How well do first-principles methods describe V6O11 (P-1)?

### Volume
| source | value | notes |
|---|---|---|
| r2SCANh | 9.99 Å³/atom | calculated |
| r2SCAN+rVV10 | 9.88 Å³/atom | calculated |
| HSE06 hybrid DFT | 10.04 Å³/atom | calculated |
| r2SCAN meta-GGA | 9.96 Å³/atom | calculated |
| r2SCAN+U | 10.12 Å³/atom | calculated |
| r2SCAN+U+rVV10 | 10.04 Å³/atom | calculated |
| expt. | 10.00 Å³/atom | diffraction |

### Formation energy
| source | value | notes |
|---|---|---|
| r2SCAN meta-GGA | -2.664 eV/atom | calculated |
| HSE06 hybrid DFT | -2.636 eV/atom | calculated |
| r2SCANh | -2.748 eV/atom | calculated |
| r2SCAN+rVV10 | -2.716 eV/atom | calculated |
| r2SCAN+U+rVV10 | -2.499 eV/atom | calculated |
| r2SCAN+U | -2.493 eV/atom | calculated |
| expt. | -4096.8 kJ/mol, or -2.4977 eV/atom | formation enthalpy, 298 K |